Calculated properties

r2SCAN+rVV10 run on BiLuSe3 (space group No. 62) finished: crystallographic density Dx = 8.04 g/cm³, E_coh = 4.22 eV per atom
r2SCAN run on Cs2RbIrO6 (space group Fm-3m) finished: E_f = -1.12 eV per atom
PBE run on BeSO4 (beryllium sulfate) (space group No. 7) finished: magnetization M = 0.00 μ_B/atom
r2SCAN run on Hf2NiP (space group P21/m) finished: shear elastic modulus = 104 GPa, Young's modulus of elasticity = 260 GPa
r2SCAN run on BeBa2P2 (space group No. 72) finished: magnetization M = 0.00 μ_B/atom
r2SCAN run on Ca2BN5 (space group No. 47) finished: magnetization M = 0.00 μ_B/atom
r2SCAN run on HfCuTlS3 (space group No. 63) finished: magnetization M = 0.00 μ_B/atom
optB86b-vdW run on LuOCl (space group Pmmn) finished: E_f = -3.20 eV per atom; vs lab value: LuOCl (phase not stated): formation enthalpy = -990 kJ/mol, or -3.42 eV/atom (298 K)
r2SCAN run on Sc2Pr2SrO7 (space group No. 139) (remark: 4f levels left out) finished: calculated energy gap = 4.15 eV
r2SCAN run on PbTl4Te3 (space group No. 140) finished: volume = 33.4 Å³/atom; vs lab value: volume = 31.96 Å³/atom (diffraction)
r2SCAN run on Mn2Ge (space group No. 189) finished: crystallographic density Dx = 7.16 g/cm³, signed distance to the hull of all other phases (positive above) = 4 meV/atom, E_coh = 3.62 eV per atom, DOS at the Fermi level = 0.44 per eV per atom
r2SCAN+D3 run on Mg(HSO4)2·2H2O (space group No. 2) finished: volume = 9.7 Å³/atom